DFT results

Within HSE06, Mn<sub>2</sub>PbS<sub>6</sub> (P-31m) (remark: not the ground state) is found to have a calculated band-gap energy of 0.0 eV.
Within r2SCAN, Cr<sub>4</sub>W<sub>4</sub>Ta (I4/mmm) is found to have a volume of 14 Å³ per atom.
Within PET-OMat-S (machine-learned potential), Ni<sub>2</sub>Co<sub>4</sub>Ir (R3m) (remark: without LO-TO splitting) is found to have a highest optical phonon frequency at Γ of 272 1/cm.
Co<sub>3</sub>W (P-6m2) was studied in PBEsol, where its heat of formation equals 0.2 eV per atom.
Zr<sub>3</sub>Ba<sub>4</sub>S<sub>10</sub> (I4/mmm) (uniaxial [110] strain of +3%) was studied in HSE06, where its volume equals 27 Å³ per atom.
Mo<sub>4</sub>TaSe<sub>10</sub> (P1) was studied in GFN1-xTB (tight binding), where its density of states within about 0.4 eV of the Fermi energy equals 0.620 states/eV per atom.
Within PBEsol, HfIrSn (Pnma) is found to have a heat of formation of -0.6 eV per atom.
stannite-type copper cadmium tin selenide was studied in PBEsol, where its volume equals 24 Å³ per atom. Experiment gives it a volume of 24.26 Å³/atom (diffraction).
Within PBEsol, EuIr$_{2}$Sb$_{2}$ (I4/mmm, No. 139) (with the lattice vectors of EuNi$_{2}$Sb$_{2}$) is found to have a mean NN distance of 2.698 Å and an average distance from the Ir site to its 4 nearest neighbors of 2.541 Å.
GaIr<sub>2</sub>Mn<sub>2</sub>Ti<sub>2</sub>Si (C222) (two-up, one-down spin sequence) was studied in HSE06, where its calculated band-gap energy equals 0.0 eV.
S (sulfur) (P2<sub>1</sub>/c) was studied in AK13, where its electron effective mass m* equals 2.25 m_0.
Within PBEsol, BiNdSbO<sub>4</sub>Br (I4/mmm) is found to have a density of states within about 0.4 eV of the Fermi energy of 0.612 states/eV per atom, a spin polarisation of the electronic states near the Fermi level of 96.84 % and a largest local magnetic moment (spin contribution) of 2.797 μ_B.
Within r2SCAN, ZnBa<sub>3</sub>Se<sub>4</sub> (R-3c) (uniaxial [0001] strain of +1.6%) is found to have an a of 9.566 Å, a c lattice constant of 20.04 Å, a crystal density of 4.978 g cm⁻³, a mean NN distance of 2.855 Å, a minimum first-shell coordination distance d<sub>min</sub> of Ba of 3.351 Å and a distance from Ba to its farthest first-shell neighbor of 3.424 Å.
Sc2In2AlN5 (R3m) (at 20 GPa) was studied in SCAN, where its calculated min. direct gap equals 2.959 eV.
Within r2SCAN, Ti<sub>4</sub>MoN<sub>5</sub> (I4/mmm) is found to have a B<sub>0</sub> of 307 GPa.
ordered ZrTe<sub>0.75</sub>Se<sub>1.25</sub> (Pm) was studied in r2SCAN, where its crystal density equals 5.526 g cm⁻³, its mean NN distance equals 2.714 Å, its a equals 6.500 Å, its unit-cell parameter b equals 3.901 Å, its c lattice constant equals 13.54 Å and its angle β between the conventional lattice vectors a and c equals 91.69 degrees.
In<sub>2</sub>YRbI<sub>6</sub> (R3) was studied in r²SCAN+rVV10 (remark: doubtful), where its electron effective mass m* equals 1.75 m_0.
Within HSE06, YCuSTe (P21/c) is found to have a calculated band-gap energy of 1.2 eV.
Au<sub>5</sub>Fe (C2/m) was studied in r2SCAN, where its heat of formation equals 0.1 eV per atom.
ReTi<sub>4</sub>Se<sub>8</sub> (C2/m) was studied in PBEsol, where its heat of formation equals -1.0 eV per atom.
Within mBEEF, ZnCa<sub>2</sub>O<sub>3</sub> (P-3m1) is found to have a volume of 13 Å³ per atom.
NiLaSi (I4<sub>1</sub>md) was studied in PBEsol, where its crystal density equals 6.334 g cm⁻³, its mean NN distance equals 2.569 Å, its a equals 4.142 Å, its c lattice constant equals 13.80 Å and its average distance from the La site to its 12 nearest neighbors equals 3.130 Å. As measured, it has a = 4.178, c = 14.066 Å (powder XRD).
NbCrMo<sub>2</sub>N<sub>4</sub> (P-3m1) was studied in BLYP, where its volume equals 10 Å³ per atom.
BaKTeF (P4/nmm) was studied in r2SCAN (remark: doubtful), where its hole conductivity effective mass (directional harmonic mean) equals 1.116 m_0.